Q: What does r2SCAN+D3(BJ) give for ZrSe3 (P21/m) (+2% uniaxial strain along [010])?
A: The lattice constant a is 5.408 Å, the lattice constant b is 3.834 Å, the lattice constant c is 9.417 Å, the density is 5.629 g/cm³, the mean distance to the nearest neighbour is 2.545 Å and the shortest distance from Se to its first shell of neighbours is 2.344 Å.
As measured, ZrSe3 (P21/m) has a = 5.415, b = 3.753, c = 9.473 Å (295 K, powder X-ray diffraction, on the paper's own axes).

Q: What does PW91 give for tetragonal BaSrScTaO6 (No. 129) (remark: doubtful)?
A: The hole mass (harmonic mean over directions) is 1.264 m_e.

Q: What does DFT-r2SCAN give for Al2PAs (R3m) (-1% biaxial strain in the (0001) plane)?
A: The energy relative to the unstrained cell is 2.625 meV/atom and the mean in-plane stress, positive in tension is -1.917 GPa.

Q: What does DFT-PBE give for chalcopyrite CuAlTe2 (uniaxial [110] strain of -1.2%)?
A: The theoretical smallest direct gap is 1.057 eV.
When unstrained CuAlTe2 (I-42d) is measured, the band gap is 2.06 eV (approximate).

Task: estimate the DFT-r2SCAN result for Ba3NAs (Pm-3m) (-0.5% uniaxial strain along [111]).
Answer: lowest optical phonon at the zone centre (negative if imaginary) -191.2 cm⁻¹

Q: What does DFT-PBEsol give for tetragonal MnFe6Pt (No. 123) (uniaxial [110] strain of +1%)?
A: The volume is 11.7 Å³ per atom.

Task: estimate the LAK result for rhombohedral KYS2 (No. 166) (uniaxial strain ∥ [11-20]: +1.5%, transverse dimensions constant).
Answer: theoretical band gap 2.98 eV
Experiment gives KYS2 (R-3m) a band gap of 4.01 eV (doped, band edge in photoluminescence excitation).

Task: estimate the PET-OMat-S (machine-learned potential) result for Zr3W3Al2C4 (P-3m1).
Answer: lowest optical phonon at the zone centre (negative if imaginary) 49.92 cm⁻¹

Q: What does rev-vdW-DF2 give for monoclinic Pb7GeO8 (No. 8)?
A: The energy of formation is -1.21 eV per atom.

Task: estimate the DFT-PBEsol result for tetragonal Ba6SnSiO10 (No. 121).
Answer: mean electron mass 0.54 electron masses

Task: estimate the DFT (LDA) result for monoclinic LaSb3O8 (No. 8).
Answer: hole mass (harmonic mean over directions) 2.154 m_e

Q: What does PBEsol+D3(BJ)-ATM give for cubic KBaTiBiO6 (No. 216) (pressurized to 12 GPa)?
A: The theoretical band gap is 1.40 eV.

Task: estimate the PBE+D3 result for trigonal MgCdZnTe3 (No. 156).
Answer: hole mass (harmonic mean over directions) 0.238 m_e

Q: What does DFT-PBEsol give for hexagonal close-packed Zr?
A: The volume is 22.5 Å³ per atom.
Measurements on it find a volume of 23.28 Å³/atom (diffraction).

Task: estimate the DFT-PBE result for rhombohedral Ga2S3 (No. 167) (ε_biax = +3.6% in the (0001) plane).
Answer: volume 19.6 Å³ per atom
In the lab, unstrained Ga2S3 (Cc) shows a volume of 21.34 Å³/atom (294 K, diffraction).

Q: What does DFT-PBE give for rhombohedral Sn5Si9 (No. 160) (uniaxial [11-20] strain of -1.2%)?
A: The lattice constant c is 71.71 Å, the density is 3.937 g/cm³, the mean distance to the nearest neighbour is 2.470 Å, the shortest distance from Si to its first shell of neighbours is 2.349 Å, the longest distance from Si to its first shell of neighbours is 2.629 Å and the mean transverse strain is 0.270 %.